Simulation summary

Compound  Space group  Case  experimental value  Functional  Remark  Result
Co₂PdSe₄  P1  Cm site ordering  -  DFT (r2SCAN)  -  density 7.402 g/cm3; mean nearest-neighbour (NN) spacing 2.378 angstrom
BeMn₂Se₂Te  P3m1  -  -  DFT (PBEsol)  not the ground state  density 4.685 g/cm3; mean nearest-neighbour (NN) spacing 2.409 angstrom; lattice parameter a 4.062 angstrom; c-axis lattice parameter 10.03 angstrom; average Mn-site bond length (4 nearest neighbors) 2.536 angstrom
SrTl₂As₂  R3̄m  -  -  DFT (r2SCAN)  -  density 7.088 g/cm3; mean nearest-neighbour (NN) spacing 2.874 angstrom; lattice parameter a 4.376 angstrom; c-axis lattice parameter 27.39 angstrom; average Tl-site bond length (4 nearest neighbors) 2.816 angstrom
Ir₂Ni  P3̄m1  -  -  DFT (r2SCAN)  -  density 18.56 g/cm3; mean nearest-neighbour (NN) spacing 2.570 angstrom; lattice parameter a 2.687 angstrom; c-axis lattice parameter 6.338 angstrom; average Ir-site bond length (12 nearest neighbors) 2.667 angstrom
SrBaAs  I4/mmm  -  -  DFT (r2SCAN)  -  density 4.787 g/cm3; mean nearest-neighbour (NN) spacing 3.220 angstrom; lattice parameter a 4.871 angstrom; c-axis lattice parameter 17.53 angstrom; average As-site bond length (9 nearest neighbors) 3.445 angstrom
Ir3Pd5  Cmmm  -  -  DFT (r2SCAN)  -  density 15.71 g/cm3; mean nearest-neighbour (NN) spacing 2.706 angstrom; lattice parameter a 7.786 angstrom; b-axis length 7.790 angstrom; c-axis lattice parameter 3.863 angstrom; minimum distance from Pd to any other atom 2.712 angstrom
CuZrPO₅  C2/c  -  -  DFT (r2SCAN)  -  density 4.209 g/cm3; mean nearest-neighbour (NN) spacing 1.679 angstrom; lattice parameter a 7.656 angstrom; b-axis length 8.066 angstrom; c-axis lattice parameter 7.758 angstrom; lattice parameter β (conventional cell) 118.9 deg
Cs₃FeO₄  I4/mmm  -  -  hybrid DFT (HSE06)  -  density 4.606 g/cm3; mean nearest-neighbour (NN) spacing 2.286 angstrom; lattice parameter a 6.738 angstrom; c-axis lattice parameter 8.235 angstrom; first-shell ⟨d⟩ at the Cs site 3.162 angstrom
Hf₅MoC₄N₂  C2/m  -  -  DFT (r2SCAN)  -  density 12.50 g/cm3; mean nearest-neighbour (NN) spacing 2.244 angstrom; lattice parameter a 16.62 angstrom; b-axis length 3.226 angstrom; c-axis lattice parameter 5.593 angstrom; lattice parameter β (conventional cell) 109.5 deg
Ta₂Se₅  C2/c  -  -  DFT (r2SCAN)  -  density 7.219 g/cm3; mean nearest-neighbour (NN) spacing 2.435 angstrom; lattice parameter a 15.77 angstrom; b-axis length 6.558 angstrom; c-axis lattice parameter 6.960 angstrom; lattice parameter β (conventional cell) 104.7 deg
sodium carbide (NaC)  Immm  -  a = 4.189, b = 5.386, c = 6.401 Å (diffraction, on the paper's own axes); NaC (tetragonal, I41/acd): density = 1.575 g/cm³  DFT (r2SCAN)  -  density 1.657 g/cm3; mean nearest-neighbour (NN) spacing 1.921 angstrom; lattice parameter a 4.118 angstrom; b-axis length 5.397 angstrom; c-axis lattice parameter 6.315 angstrom; minimum distance from Na to any other atom 2.587 angstrom
CaPd₆Bi  Cmmm  Cmmm site ordering  -  DFT (r2SCAN)  -  density 10.80 g/cm3; mean nearest-neighbour (NN) spacing 2.856 angstrom; lattice parameter a 5.782 angstrom; b-axis length 17.42 angstrom; c-axis lattice parameter 8.128 angstrom
Li₃MoO₃Br₃  R3  -  -  hybrid DFT (HSE06)  -  density 3.739 g/cm3; mean nearest-neighbour (NN) spacing 2.189 angstrom; lattice parameter a 6.133 angstrom; c-axis lattice parameter 16.55 angstrom; average Br-site bond length (4 nearest neighbors) 2.598 angstrom
Mg4Rh2CoAu  R-3m  -  -  DFT (r2SCAN)  -  density 7.644 g/cm3; mean nearest-neighbour (NN) spacing 2.665 angstrom; lattice parameter a 4.404 angstrom; c-axis lattice parameter 21.68 angstrom; average Co-site bond length (8 nearest neighbors) 2.670 angstrom
MgCdHgTe₃  C222₁  -  -  DFT (r2SCAN)  -  density 5.724 g/cm3; mean nearest-neighbour (NN) spacing 2.810 angstrom; lattice parameter a 6.533 angstrom; b-axis length 19.55 angstrom; c-axis lattice parameter 6.544 angstrom; average Te-site bond length (4 nearest neighbors) 2.828 angstrom
Cs₄CdZnGe₂  C2/m  -  -  DFT (r2SCAN)  -  density 4.405 g/cm3; mean nearest-neighbour (NN) spacing 3.162 angstrom; lattice parameter a 8.161 angstrom; b-axis length 11.69 angstrom; c-axis lattice parameter 6.757 angstrom; lattice parameter β (conventional cell) 90.42 deg
SbGaCl6  R-3  -  -  hybrid DFT (HSE06)  -  density 3.369 g/cm3; mean nearest-neighbour (NN) spacing 2.417 angstrom; lattice parameter a 6.335 angstrom; c-axis lattice parameter 17.19 angstrom; average Sb-site bond length (6 nearest neighbors) 2.665 angstrom
MoCoPt₆  P4/mmm  -  -  DFT (PBEsol)  not the ground state  density 18.93 g/cm3; mean nearest-neighbour (NN) spacing 2.731 angstrom; lattice parameter a 3.887 angstrom; c-axis lattice parameter 7.695 angstrom; average Mo-site bond length (12 nearest neighbors) 2.744 angstrom
Cd₄Bi₂O  I4/mmm  -  -  DFT (r2SCAN)  -  density 8.742 g/cm3; mean nearest-neighbour (NN) spacing 2.512 angstrom; lattice parameter a 4.787 angstrom; c-axis lattice parameter 14.65 angstrom; first-shell ⟨d⟩ at the Cd site 2.371 angstrom
AgPdAu2In  P3m1  -  -  DFT (PBEsol)  -  density 12.68 g/cm3; mean nearest-neighbour (NN) spacing 2.704 angstrom; lattice parameter a 4.443 angstrom; c-axis lattice parameter 5.539 angstrom; average Ag-site bond length (6 nearest neighbors) 2.699 angstrom
TaW₇  I4/mmm  -  -  DFT (PBEsol)  -  density 19.19 g/cm3; mean nearest-neighbour (NN) spacing 2.736 angstrom; lattice parameter a 4.475 angstrom; c-axis lattice parameter 12.69 angstrom; average W-site bond length (8 nearest neighbors) 2.741 angstrom
KHgNO3Cl2  P63/mmc  -  -  DFT (r2SCAN)  -  density 3.885 g/cm3; mean nearest-neighbour (NN) spacing 1.921 angstrom; lattice parameter a 5.627 angstrom; c-axis lattice parameter 11.62 angstrom; average K-site bond length (12 nearest neighbors) 3.408 angstrom
Lu₃InO₆  R3̄  -  -  DFT (r2SCAN)  -  density 8.812 g/cm3; mean nearest-neighbour (NN) spacing 2.169 angstrom; lattice parameter a 9.369 angstrom; c-axis lattice parameter 10.94 angstrom; average In-site bond length (6 nearest neighbors) 2.174 angstrom
ZrSn₃Se₆Te₂  P3m1  -  -  r2SCAN+rVV10  -  density 5.857 g/cm3; mean nearest-neighbour (NN) spacing 2.757 angstrom; lattice parameter a 3.880 angstrom; c-axis lattice parameter 25.58 angstrom; average Sn-site bond length (6 nearest neighbors) 2.791 angstrom